Simulation summary

r2SCAN gives GdPt intermetallic in Pnma a formation energy from the elements of -1.3 eV atom⁻¹. In experiments on it, the formation enthalpy is -218.6 kJ/mol (powder, direct synthesis calorimetry). MS2 gives CoGa3 in P42/mnm a lattice constant a of 6.167 Å and a lattice constant c of 6.367 Å. In the lab, CoGa3 (P42/mnm) shows a = 6.23, c = 6.431 Å (tetragonal).